At the r2SCAN level, cubic ZrAuGa (#216) shows a volume of 20.5 Å³/atom. According to HSE06, rhombohedral GaAl3BAs5 (#160) (biaxial ε_∥ = +0.75%, (0001) plane) has a volume of 21.4 Å³/atom. According to r2SCAN, orthorhombic ZrTiSi (#46) has a formation energy of -0.73 eV/atom. At the MACE-MPA-0 (machine-learned potential) level, cubic barium peroxide (BaO2) (#225) shows an energy relative to the I4/mmm structure of 632.6 meV/atom. According to HSE06, Zn4AlGa3O10 (Fmm2) has a computed smallest direct gap of 2.422 eV. At the PBEsol level, orthorhombic Sc4As3Te (#65) shows a bulk modulus of 87 GPa. At the AM05 level, hexagonal silica (SiO2) (#182) (+2.4% [0001] uniaxial strain, lateral dimensions fixed) (remark: without LO-TO splitting) shows a highest zone-center phonon frequency of 1178 cm-1. When unstrained SiO2 (rutile (stishovite), P42/mnm) is measured, the highest zone-centre phonon is 967 cm⁻¹ (Raman scattering). At the B1WC level, tetragonal CsNaTe (#129) shows a computed band gap of 2.87 eV. At the HSE06 level, tetragonal W2RuNi (#123) shows a bulk modulus of 315 GPa. According to BEEF-vdW, antifluorite lithium oxide (ε_[001] = +1.5%, uniaxial) has a lowest optical phonon at the zone centre (negative if imaginary) of 440.2 cm⁻¹. According to PBEsol, tetragonal MgTiGa2 (#123) (ε_[001] = +1.6%, uniaxial) has a density of states within about 0.2 eV of the Fermi level of 0.373 states/eV per atom, a mean Fermi velocity of 5.281 10⁵ m/s, an energy relative to the unstrained cell of 1.954 meV/atom and a uniaxial stress, positive in tension of 2.405 GPa. At the r2SCAN+D4 level, rhombohedral Hg2Cd3S4Se (#160) shows a formation energy of -0.60 eV/atom. According to SevenNet-l3i5+D3(BJ) (machine-learned potential), trigonal GaAsSiS (#156) has an elastic constant C44 of 11.88 GPa and a Poisson's ratio (Hill average) of 0.297. According to HSE06, CrB-type YGe (Cmcm) (+1.6% biaxial strain in the (001) plane, other dimensions held) has a density of states within about 0.2 eV of the Fermi level of 0.392 states/eV per atom, a mean Fermi velocity of 5.726 10⁵ m/s, an energy relative to the unstrained cell of 7.535 meV/atom and a mean in-plane stress, positive in tension of 3.155 GPa. According to optB88-vdW, triclinic Lu2IClBr4 (#1) (remark: doubtful: it includes the strain energy of another functional's geometry) has a formation energy of -2.15 eV/atom. According to optB88-vdW, orthorhombic MgPt5 (#65) has a computed band gap of 0.00 eV. According to v2-sregTM, trigonal SrGdAu2Ga2 (#164) has a density of states within about 0.2 eV of the Fermi level of 0.567 states/eV per atom, a spin polarisation near the Fermi level of -14.88 % and a largest spin moment on one atom of 6.850 μB. At the r2SCAN level, orthorhombic zirconium germanate (ZrGeO4) (#65) shows a mean electron effective mass of 0.40 m_e. At the TPSS level, rhombohedral HfV2C2 (#166) shows a formation energy of -0.66 eV/atom. According to HSE06, trigonal Rh2CuAl2 (#156) has a computed band gap of 0.00 eV. According to r2SCAN, orthorhombic TaNb2Cr2Mo (#65) (biaxial ε_∥ = -2.4%, (010) plane) has a volume of 15.0 Å³/atom. At the CAM-B3LYP level, rhombohedral CdAlSbSe (#160) (biaxial ε_∥ = -2%, (0001) plane) shows a volume of 28.2 Å³/atom. At the PET-OMat-S (machine-learned potential) level, orthorhombic Rb4Li2BiSb (#38) (ε_[001] = -1.5%, uniaxial) shows an energy relative to the unstrained cell of 0.366 meV/atom and a uniaxial stress, positive in tension of -0.181 GPa. According to r2SCAN-L, trigonal AuCuGa (#156) has a density of states within about 0.2 eV of the Fermi level of 0.325 states/eV per atom and a mean Fermi velocity of 8.560 10⁵ m/s. At the r2SCAN level, In3GaN2As2 (Cm) shows a formation energy of -0.15 eV/atom. According to PET-OMAD-S (machine-learned potential), Ca4PAsBr2 (P2/m) has a bulk modulus of 34 GPa. At the vdW-DF-cx level, tetragonal Sr2SeF2 (#139) shows a volume of 20.2 Å³/atom. At the PBEsol level, tetragonal NiPtB2 (#119) (under 4.5 GPa pressure) shows a lowest optical phonon at the zone centre (negative if imaginary) of 151.9 cm⁻¹. At the SevenNet-0 (machine-learned potential) level, tetragonal ZrNiCuSi2 (#119) shows a lowest optical phonon at the zone centre (negative if imaginary) of 117.1 cm⁻¹. At the r2SCAN level, rhombohedral ScAgSeTe (#166) (under 1.5 GPa pressure) shows a static dielectric constant of 23.7. According to PBEsol+DMFT, SrRuZnH6 (R3m) (on the lattice of SrRuCdH6) has a largest lasting moment of a d shell in the paramagnet of 0.051 μB and a largest instantaneous moment of a d shell of 1.229 μB. According to LDA, rhombohedral Ru5Al2 (#166) (using the Fe5Al2 cell parameters) has a density of states within about 0.2 eV of the Fermi level of 1.078 states/eV per atom, a spin polarisation near the Fermi level of 7.08 % and a largest spin moment on one atom of 0.483 μB.